DFT results

We ran DFT (PBEsol) on orthorhombic FeNiTlTeS [C222_1, orthorhombic] (remark: not the ground state) and found that its density of electronic states g(E) within roughly 0.4 eV on either side of the Fermi level is 0.748 states/eV per atom, its spin polarisation near the Fermi level is 3.37 %, its highest spin magnetic moment among all atomic sites is 1.728 μB and its mixing enthalpy with respect to I-4m2 FeNiTlS2 and I-4m2 FeNiTlTe2 is 13.89 meV atom⁻¹.
We ran DFT (PBEsol) on the (111) surface plane of Nb (6.6 Å thick film) and found that its surface formation energy is 2.7 J m⁻². Measurements on Nb (Im-3m) find a mean surface energy of 2.1 J/m² (high temperature, near melting point).
We ran SevenNet-l3i5 (machine-learned potential) on the (110) surface of V2RuFe [P4/mmm] (4.1 Å film) and found that its surface formation energy is 1.9 J m⁻².
When the (100) surface plane of tetragonal KMgBi [P4/nmm, tetragonal] (12.2 Å thick film) is calculated with BLYP, the theoretical bandgap energy is 0.4 eV. Experiment gives bulk KMgBi (P4/nmm) a band gap of 0.02 eV (single crystal, 5.2 K, scanning tunnelling spectroscopy).